Simulation summary

At the GGA-PBE level, Bi8I2KNaO12 (Immm) shows a computed band gap of 1.92 eV.
At the GGA-PBE level, GeSi5W3(100) (Fmm2) (6.8 Å film) shows a computed band gap of 0.00 eV.
According to HSE06@PBE, W2SeS3 (Cm) has a computed band gap of 1.34 eV.
At the RPBE level, BaO6SnSrTi (F-43m) shows a computed band gap of 2.71 eV.
According to HSE06@PBE, Al2As2GaP(010) (Imm2) (6.0 Å film) has a computed band gap of 1.12 eV.
According to r²SCAN, the (101) surface of MoCo (P4/mmm) (12.8 Å film) has a computed band gap of 0.00 eV.
According to GGA-PBE, Sn3SiSSe7 (P1) has a computed band gap of 1.53 eV.
According to HSE06@PBE, ordered Zn0.25Cd0.75Te (P-43m) has a computed band gap of 1.76 eV.
At the PW91 level, KLaO6Ti2 (Fm-3m) shows a computed band gap of 1.76 eV.
At the PBE+D3(BJ) level, the (001) surface of Ca2Sn (Pnma) (9.6 Å film) shows a computed band gap of 0.00 eV. As measured, bulk Ca2Sn (PbCl2 type, Pnma) has a band gap of 0.9 eV.
According to HSE06, a nanosheet of Janus SSeSn (P3m1) (1 layer) has a computed band gap of 1.64 eV. As measured, SSeSn (alloy, P-3m1) has a band gap of 1.59 eV (nanostructure, diffuse reflectance).
According to WC, the (10-10) surface of CdSn2Te3 (P-3m1) (11.6 Å film) has a computed band gap of 0.29 eV.